When Sr2RuO4 (I4/mmm) is measured, the volume is 13.63 Å³/atom (295 K, diffraction). Within SevenNet-0 (machine-learned potential), layered perovskite distrontium ruthenate is found to have an atomic volume of 14.1 Å³ per atom.

Within HSE, Al_Si in Ag₂CuS₄Si in I4̄, #82 (1/4 substitution) is found to have a DOS near E_F (about ±0.4 eV) of 0.522 states/eV per atom.

Within GGA-PBEsol, intermetallic RhCo in I4₁/amd, #141 is found to have a DOS near E_F (about ±0.2 eV) of 1.626 states/eV per atom, a ⟨v_F⟩ of 2.848 10⁵ m/s, a spin polarization P close to the Fermi level of -4.41 %, a G_VRH of 122.0 GPa, an E_VRH of 310.1 GPa and a single-crystal elastic constant C11 of 306.3 GPa.

tantalum niobium sulfide (Ta₅NbS₈) in Pm, #6 was studied in LDA (remark: doubtful: it includes the strain energy of another functional's geometry), where its mixing energy relative to Nb₃S₄ and Ta₃S₄ in the P63/m structure equals -2.285 meV per atom.

When bulk ClRhTe (C2/m) is measured, the band gap is 0.7 eV (295 K, transmission EELS excitation onset). Within rVV10, a two-dimensional structure of ClRhTe in C2/m, #12 (1L nanosheet) is found to have a calculated band-gap energy of 1.05 eV.

A thin film exposing the (010) face of cadmium mercury telluride (Cd₂HgTe₃) (slab thickness ca. 14 Å, Miller indices {110} referred to the underlying cubic lattice) was studied in HSE, where its electron affinity χ equals 3.88 eV.

A neutral Y vacancy (next to 1 Ag, 12 Ni and 3 Y) in Y3Ni8Ag in Cm (36-atom cell, from the pure elements) was studied in r²SCAN, where its E_form equals 2.24 eV.

Within GGA-PBEsol, the (101) intermetallic Rh₄PdGa₅ surface in P4/mmm, #123 (11.6 Å slab) is found to have a calculated band-gap energy of 0.00 eV.